DFT results

Formula & Symmetry & System & experiment & Method & Mean atomic volume [Å³/atom] \\
\hline
MnFe2Ni3 & C2/m & - & - & MACE-MPA-0 (machine-learned potential) & 11 \\
beta-V2N & P-31m & +1% uniaxial strain along [11-20] & - & PET-OMAD-S (machine-learned potential) & 10 \\
BaPb & Cmcm & - & - & revPBE & 44 \\
rock-salt GeSe & Fm-3m & - & GeSe (Pnma): volume 22.91 Å³/atom (diffraction) & PBE & 23 \\